TiO2 (C2/m, #12)
functional: r2SCAN+SOC
volume per atom: 11.7 Å^3/atom
measured: TiO2 (P42/mnm): volume 10.41 Å³/atom (diffraction)

Sc3PtNi2 (P4/mmm, #123)
functional: vdW-DF3-opt2
volume per atom: 16.1 Å^3/atom

YSbO4 (Cmmm)
functional: vdW-DF-cx
computed min. direct gap: 1.168 eV

Li2BaTiO4 (I-42m), +1.5% uniaxial strain along [001], other dimensions held
functional: LDA
strain energy Es: 1.057 meV/atom
longitudinal stress in uniaxial tension (+) or compression (−): 1.979 GPa

Cd2Hg2SeS3 (C2, #5)
functional: PET-MAD-S 1.6 (machine-learned potential)
remark: without LO-TO splitting
maximum zone-center phonon frequency (no LO-TO splitting): 271 cm-1

CsRbNa2Ti2O6 (Amm2)
functional: GGA-PBEsol
remark: without LO-TO splitting
maximum zone-center phonon frequency (no LO-TO splitting): 798 cm-1

InGa2As3 (Cmc21)
functional: r²SCAN
remark: without LO-TO splitting
maximum zone-center phonon frequency (no LO-TO splitting): 264 cm-1

C3S2 (Cmce, #64), pressurized to 0.5 GPa
functional: HSE06+D3
softest optical mode frequency at q = 0 (negative if unstable): 23.33 cm-1

LiSnGaF6 (P312, #149)
functional: DD-RSH-CAM
computed min. direct gap: 7.561 eV

SrIrAl4Si2 (P4/mmm, #123)
functional: r²SCAN
phonon-limited basal-plane resistivity at 300 K: 25.88 μΩ-cm
phonon contribution to the c-axis resistivity at 300 K: 37.21 μΩ-cm
electron-phonon coupling strength λ: 0.301
conduction-electron mean free path at 300 K: 11.22 nm

MgCdS2 (I-42d)
functional: GGA-PBEsol
E_f: -1.02 eV per atom

Na6OTe2 (P-3m1, #164)
functional: SevenNet-l3i5 (machine-learned potential)
volume per atom: 23.9 Å^3/atom

CdPbBi2 (I-42d, #122)
functional: PET-OMAD-S (machine-learned potential)
B0: 34 GPa

hexagonal beta-CuCNS, [0001], [1-100] shear strain component = +3.6%
functional: MGGAC
computed band gap: 2.35 eV
measured: unstrained CuCNS (P63mc): band gap 3.6 eV

Ag2WSe4 (I-42m, #121)
functional: HSE
remark: doubtful: it includes the strain energy of another functional's geometry
E_f: -0.26 eV per atom

Co2Ni3Cu (P4/mmm, #123)
functional: GGA-PBEsol
density of electronic states g(E) within roughly 0.4 eV on either side of the Fermi level: 1.032 states/eV per atom
spin polarisation near the Fermi level: -61.37 %
largest normal-mode wavenumber at the simulation cell's Brillouin-zone center: 295.2 cm-1
largest local magnetic moment (spin contribution): 1.712 Bohr magnetons

Sc2GeMoO8 (I-4, #82)
functional: PET-MAD-S 1.6 (machine-learned potential)
remark: without LO-TO splitting
maximum zone-center phonon frequency (no LO-TO splitting): 843 cm-1

Pb4SSeTe2 (P3m1, #156)
functional: GGA-PBEsol
electron band mass: 0.25 m_e

GeS2 (P42/nmc, #137)
functional: r2SCAN+D3(BJ)
energy relative to the I-42d phase: 27.30 meV/atom

Ta7Mo (P4/mmm, #123)
functional: PET-OMat-S (machine-learned potential)
E_f: -0.03 eV per atom

WMoPtNi (Pmmm, #47)
functional: r²SCAN
electrical resistivity at 300 K: 21.9 μΩ-cm

TaIrCu4 (F-43m, #216)
functional: TM
computed band gap: 0.00 eV

NaLiTeO4 (I-4, #82)
functional: B3LYP
remark: without LO-TO splitting
maximum zone-center phonon frequency (no LO-TO splitting): 786 cm-1

HfWS2Te2 (P3m1, #156)
functional: HSE
density of electronic states g(E) within roughly 0.2 eV on either side of the Fermi level: 0.190 states/eV per atom

VFe3 (Pm-3m, #221), uniaxially strained by +1% along [111], zero transverse strain
functional: SCAN
remark: doubtful
density of electronic states g(E) within roughly 0.2 eV on either side of the Fermi level: 0.879 states/eV per atom
average electron speed at the Fermi level: 2.374 10⁵ m/s
spin polarisation near the Fermi level: -92.93 %
largest local magnetic moment (spin contribution): 2.343 Bohr magnetons
strain energy Es: 0.234 meV/atom
longitudinal stress in uniaxial tension (+) or compression (−): -0.393 GPa

MnTe (Cmc21, #36), under uniaxial strain of +1.6% in the [100] direction
functional: LDA
largest local magnetic moment (spin contribution): 4.479 Bohr magnetons
measured: unstrained MnTe (P63/mmc): ordered moment 4.35 μB (single crystal, for Mn, single-crystal neutron diffraction at 90 K)

Ge2STe3 (Cm)
functional: r2SCAN+D3(BJ)
volume per atom: 33.7 Å^3/atom

ZnHfO3 (R3c, #161)
functional: GGA-PBEsol
static relative permittivity: 30.0

AuSnSb2 (Cmmm, #65), pressurized to 2 GPa
functional: PET-OMat-S (machine-learned potential)
remark: without LO-TO splitting
maximum zone-center phonon frequency (no LO-TO splitting): 139 cm-1

NaMoTl2F6 (Fm-3m, #225)
functional: r²SCAN
remark: without LO-TO splitting
maximum zone-center phonon frequency (no LO-TO splitting): 532 cm-1

h-BN (P63/mmc), +1.2% uniaxial strain along [1-100]
functional: evGW0@r2SCAN
computed min. direct gap: 6.567 eV
measured: BN (hexagonal (layered), P63/mmc): smallest direct gap 6.42 eV (film, 300 K, photocurrent excitation spectroscopy)

In5P2As2Sb (Cm, #8), under uniaxial strain of +1.6% in the [100] direction
functional: r²SCAN
softest optical mode frequency at q = 0 (negative if unstable): 43.12 cm-1